Calculated properties

When In₄La₅Mg (P4/mmm) is calculated with DFT (r2SCAN), the inverse volume compressibility is 45.6 GPa.
We ran DFT (r2SCAN) on calcite-type zinc carbonate and found that its inverse volume compressibility is 130 GPa. As measured, it has a bulk modulus of 124 GPa (compression equation of state).
We ran DFT (r2SCAN) on Ge₂In₃NiY₃ (P6̄2m) and found that its inverse volume compressibility is 81.4 GPa.
When PdPt5Cu4 (P4/mmm) is calculated with DFT (r2SCAN), the inverse volume compressibility is 215 GPa.
When hafnium disulphide (P6₃/mmc) is calculated with r2SCAN+rVV10, the inverse volume compressibility is 22.2 GPa. Experiment gives HfS2 (P-3m1) a bulk modulus of 31.9 GPa.
We ran DFT (r2SCAN) on PbS₄Sc₂ (Pnma) and found that its inverse volume compressibility is 72.8 GPa.
When Ir₃PtSn₄Sr₂ (P4̄m2) is calculated with DFT (r2SCAN), the inverse volume compressibility is 101 GPa.
When N-phase sodium niobium oxide is calculated with DFT (r2SCAN), the inverse volume compressibility is 119 GPa. Experimentally, NaNbO3 (Pbcm) has a bulk modulus of 157.5 GPa (298 K).
When Nb₂TiZn (P4mm) is calculated with DFT (r2SCAN), the inverse volume compressibility is 131 GPa.
When RbCuSe4 (P212121) is calculated with r2SCAN+rVV10, the inverse volume compressibility is 19.8 GPa.
We ran DFT (r2SCAN) on CuS₅SbSr₂ (Cmc2₁) and found that its inverse volume compressibility is 44.5 GPa.
When La₂NiP₃Rh₄ (P4̄m2) is calculated with DFT (r2SCAN), the inverse volume compressibility is 161 GPa.
We ran DFT (r2SCAN) on LuBiO4 (I41/a) and found that its inverse volume compressibility is 143 GPa.
We ran DFT (r2SCAN) on Li2Ag4P6O18·2H2O (P-1) and found that its inverse volume compressibility is 44.4 GPa.
When BiInRuO6 (P-31c) is calculated with DFT (r2SCAN), the inverse volume compressibility is 103 GPa.
When InLa₃Mg₂ (P4/mmm) is calculated with DFT (r2SCAN), the inverse volume compressibility is 35.0 GPa.